DFT results

HSE06+D3 predicts that sodium peroxide (Na<sub>2</sub>O<sub>2</sub>) [No. 189] has a computed least direct gap of 4.67 eV.
HISS predicts that bismuth selenoiodide (BiSeI) [No. 62] (geometry optimized at the r²SCAN+rVV10 level) has a computed least direct gap of 2.45 eV. Experimentally, BiSeI (Pnma) has a smallest direct gap of 1.39 eV (film, room-temperature photoluminescence peak).
r2SCANh gives orthorhombic samarium chromite (remark: 4f levels left out) a computed least direct gap of 3.95 eV.
DD-r2SCANH with spin-orbit coupling predicts that Ag<sub>2</sub>MoI<sub>4</sub>O<sub>14</sub> [No. 15] (with r2SCAN cell and atomic positions) has a computed least direct gap of 3.89 eV.
evGW0 predicts that defect chalcopyrite ZnGa2Se4 [I-4] (on the r2SCAN structure) has a computed least direct gap of 3.04 eV. In experiments on it, the band gap is 2.2 eV (defect chalcopyrite, 298 K, approximate).
CAM-B3LYP gives monoclinic sodium antimony disulfide [No. 15] (with r2SCAN cell and atomic positions) a computed least direct gap of 4.13 eV. When NaSbS2 (alloy, Fm-3m) is measured, the smallest direct gap is 2.0 eV (film, optical absorption).
LC-ωPBE gives tetragonal perovskite barium titanate (with r2SCAN cell and atomic positions) a computed least direct gap of 8.95 eV. Experimentally, it has a smallest direct gap of 3.13 eV (tetragonal, single crystal, 298 K, from k^2 extrapolation, optical absorption edge).
B3LYP predicts that KCu<sub>3</sub>S<sub>2</sub> [No. 12] (remark: it relaxed far from the starting structure) has a computed least direct gap of 2.10 eV. As measured, it has a band gap of 1.46 eV (powder, UV-vis absorption).
r2SCANh predicts that Ru2Ge3 [P-4c2] (on the r2SCAN structure) has a computed least direct gap of 0.86 eV. As measured, it has a band gap of 0.34 eV (tetragonal high-temperature phase, high-temperature phase, gap derived from resistivity, resistivity vs temperature).
r2SCANh gives CsDyZnTe<sub>3</sub> [No. 63] (geometry optimized at the r²SCAN+rVV10 level) (remark: 4f levels left out) a computed least direct gap of 2.23 eV. Experimentally, CsDyZnTe3 (Cmcm) has a band gap of 2.12 eV (orthorhombic, approximate).
QSGW predicts that rock-salt lithium bromide (with r2SCAN cell and atomic positions) has a computed least direct gap of 8.65 eV. Experimentally, LiBr (Fm-3m) has a band gap of 7.6 eV (NaCl structure).
PBEsol predicts that sodium sulfite (Na<sub>2</sub>SO<sub>3</sub>) [No. 147] has a computed least direct gap of 5.09 eV.
HSE06 with spin-orbit coupling predicts that Li2ZnGe [F-43m] (on the r2SCAN structure) has a computed least direct gap of 1.24 eV.
G0W0 from r2SCAN gives demicheleite-(Br) (bismuth sulfobromide) (geometry optimized at the r²SCAN+rVV10 level) a computed least direct gap of 3.02 eV. Experimentally, BiSBr (Pnma) has a smallest direct gap of 2.25 eV (nanostructure, optical absorption).
vdW-DF2 gives chalcocyanite (copper sulfate) a computed least direct gap of 0.60 eV.
HSE06 predicts that trigonal cesium antimony chloride [No. 150] has a computed least direct gap of 3.22 eV. In experiments on Cs3Sb2Cl9 (orthorhombic beta phase, Pnma), the optical gap is 2.98 eV (UV-vis diffuse reflectance).